ZnSc2PbO6 (P-6m2) by PBE (remark: doubtful) -> electronic density of states near the Fermi level (within about 0.2 eV) 0.107 states/eV per atom
LaLuO3 (P3m1), at 8 GPa by SCAN -> calculated band gap 4.5 eV; vs measured: LaLuO3 (perovskite, Pnma) at ambient pressure: optical gap = 5.6 eV
TiF2Cl2 (Cmmm), +0.5% biaxial strain in the (010) plane by rev-vdW-DF2 -> mean atomic volume 23 Å³ per atom
Cd4S3Se (Pm) by r2SCAN -> CBM effective mass 0.14 m₀
LaAgO3 (P6_3cm) by MACE-MPA-0 (machine-learned potential) (remark: doubtful) -> minimum optical phonon frequency ω_min at the Γ point (imaginary modes negative) -180.8 cm⁻¹
Mn3Co3Ga2N2 (Pmmm) by PET-OMat-S (machine-learned potential) -> formation energy per atom -0.3 eV atom⁻¹
HfSiC2 (P6_3mc) by PBEsol (remark: doubtful) -> average high-frequency dielectric constant 12.78, long-wavelength index of refraction (isotropic average) 3.574
ordered Hf0.5Zr0.5NiSn (R3m), -2% [0001] uniaxial strain by PET-MAD-S 1.6+D3(BJ) (machine-learned potential) -> E_strain 4.115 meV per atom, uniaxial stress σ (positive in tension) -3.603 GPa
B20 MnSi (P213) by PBE -> net magnetization 0.5 μB per atom; vs measured: saturation moment per atom = 0.2 μB (magnetization measurement)
Co2NiAg (R3m) by EAM (force field) -> elastic stiffness c44 38.88 GPa, Poisson's ratio (Voigt–Reuss–Hill average) 0.352, v_L (polycrystal) 4.697 km/s, polycrystalline shear wave velocity 2.244 km/s, θ_D from the mean sound velocity 320.6 K
ordered Sc0.5Al0.5N (P4/mmm), at 3 GPa by PBE (remark: doubtful) -> average high-frequency dielectric constant 9.381
ordered Ga0.5Al0.5As0.5Sb0.5 (Pm) by SevenNet-0 (machine-learned potential) -> formation energy per atom -0.3 eV atom⁻¹
CsRbSn2I6 (P4/mmm) by PET-OMat-S+D3(BJ) (machine-learned potential) -> mean atomic volume 47 Å³ per atom
tungsten (W) (Im-3m) by rSCAN -> elastic stiffness c44 143.9 GPa, Poisson's ratio (Voigt–Reuss–Hill average) 0.296, v_L (polycrystal) 5.265 km/s, polycrystalline shear wave velocity 2.835 km/s, θ_D from the mean sound velocity 376.4 K; vs measured: C44 = 151 GPa (bcc, single crystal, 298 K), Poisson's ratio = 0.28 (wire), longitudinal speed of sound = 5.22 km/s (polycrystal, 295 K), transverse speed of sound = 2.86 km/s (298 K), Debye temperature = 400 K (calorimetric, low-temperature limit)
ordered Hf0.25Zr0.75N (C2/m), -3% [100] uniaxial strain by PBE -> mean atomic volume 12 Å³ per atom
YScTi2O7 (C2) by PBE (remark: doubtful) -> CBM effective mass 3.66 m₀
K2Na2OI2 (I4/mmm) by PBE -> calculated band gap 1.5 eV
ordered W0.5Mo0.5Se2, two-dimensional crystal, fixed WMoS4 cell by PBEsol -> IP 5.1 eV
ordered Ga0.6Al0.4Sb0.2As0.8 (R3m) by LDA (remark: doubtful: it includes the strain energy of another functional's geometry) -> formation energy per atom -0.3 eV atom⁻¹
nickel monosilicide (NiSi) (Fm-3m) by PET-OMat-S (machine-learned potential) -> formation energy per atom 0.0 eV atom⁻¹; vs measured: NiSi (Pnma): formation enthalpy = -86.3 kJ/mol
MgHg2ZnO4 (Pmmm), at 8 GPa by r2SCAN -> longest Mg–X distance (X = first-shell neighbor) 2.274 Å, volumetric change -4.655 %
Pt2Pd3RuSi3 (Pm) by r2SCAN -> mean atomic volume 14 Å³ per atom
BSbO4 (P6422) by PBEsol -> calculated smallest valence-to-conduction band gap at the same k-point 2.300 eV
δ′-dititanium nitride by LDA (VWN) -> electronic density of states near the Fermi level (within about 0.2 eV) 0.410 states/eV per atom